First-principles data

RbCuCrS3 (Cmcm, orthorhombic) by r2SCAN => highest magnetic moment on any atom 2.72 μ_B, magnetization 0.20 T, abs(P(EF)) 78 %, E(lowest non-FM order) − E(FM) 2 meV per magnetic atom
Y2Rh3Si (R-3m, rhombohedral), compare: mixture by PBEsol => volume calculated with the PBEsol functional 16.83 A^3/atom, PBEsol formation energy -0.983 eV per atom
Sc3NiAlSi4 (Cmmm, orthorhombic) by r2SCAN => density 3.65 g/cc, energy above the lowest-energy combination of other phases 58 meV per atom, atomization energy per atom 5.03 eV per atom, N(EF) 0.50 per eV per atom
orthorhombic bismuth trifluoride by r2SCAN+D4 => volume 14 A^3/atom; vs experimental value: BiF3 (Fm-3m): volume 12.09 Å³/atom (295 K, diffraction)
LaZn2As2 (P-3m1) by r2SCAN => net spin moment 0.0 μ_B/atom
LuRuO4 (Cm, monoclinic) by r2SCAN => heat of formation -2.2 eV per atom
silver(II) sulfate (AgSO4) (C2/c, monoclinic) by r2SCAN => density 4.02 g/cc, energy above the lowest-energy combination of other phases -18 meV per atom, atomization energy per atom 3.88 eV per atom
tin monoxide (SnO) (Cmce, orthorhombic) by optB86b-vdW => net spin moment 0.0 μ_B/atom
ZrFe4Co6Pd (P4/mmm, tetragonal) by PBE => net spin moment 1.6 μ_B/atom
bismuth triiodide (BiI3) (P6_3/mcm, hexagonal) by HSE06 => calculated direct band gap 3.42 eV; vs experimental value: BiI3 (R-3): smallest direct gap 1.96 eV (single crystal, spectroscopic ellipsometry)
CdFeSc4O8 (F-43m, cubic) by r2SCAN+U => heat of formation -3.2 eV per atom
Na3Hg2 (P42/mnm) by PBE => density 5.41 g/cc, energy above the lowest-energy combination of other phases -4 meV per atom, atomization energy per atom 0.95 eV per atom, N(EF) 0.43 per eV per atom; vs experimental value: density 5.66 g/cm³ (Na3Hg2 type, X-ray density from lattice parameters)
NaFeCr4Se8 (F-43m, cubic) by r2SCAN => density 4.99 g/cc, energy above the lowest-energy combination of other phases 29 meV per atom, atomization energy per atom 3.65 eV per atom
SbCl2F (Ama2, orthorhombic) by r2SCAN+D4 => density 3.36 g/cc, energy above the lowest-energy combination of other phases 26 meV per atom
CsFeScTe3 (Cmcm, orthorhombic) by r2SCAN+rVV10 => net spin moment 0.0 μ_B/atom
RbPt2S3 (R-3m, rhombohedral) by HSE06 => calculated bandgap 2.2 eV